Calculated properties

## TlBiS2 [R-3m]
PBEsol results
cell volume per atom: 26.1 Å3/atom
experiment: volume 26.59 Å³/atom (295 K, diffraction)

## VMn [Pm-3m], -3% biaxial strain in the (001) plane
PBEsol results
remark: without LO-TO splitting
maximum zone-center phonon frequency (no LO-TO splitting): 280 cm⁻¹

## Sn$_2$Re$_2$SeTe$_7$ [#156]
HSEsol results
remark: doubtful
largest atomic spin magnetic moment: 0.488 μB

## CaTlScN$_2$ [#160]
PET-OMat-S (machine-learned potential) results
bulk elastic modulus: 80 GPa

## Ga$_4$PN$_2$Sb [#121]
r2SCAN results
cell volume per atom: 17.2 Å3/atom

## 2H-tungsten disulphide
GFN1-xTB (tight binding) results
remark: doubtful: it relaxed to a cell whose proportions differ from the given one's by over 8%
C33: 81.93 GPa
C44: 12.38 GPa
ν$_H$: 0.257

## SnGeSi$_2$O$_8$ [#35], uniaxial strain ε = +1.2% along [100]
PBEsol results
longest Si bond length in the first coordination shell: 1.900 angstrom

## Pb$_2$TiSnO$_6$ [#225], uniaxial strain ε = +1% along [001]
CHGNet 0.3.0 (machine-learned potential) results
strain energy: 0.627 meV/atom
uniaxial tensile stress (negative in compression): 1.441 GPa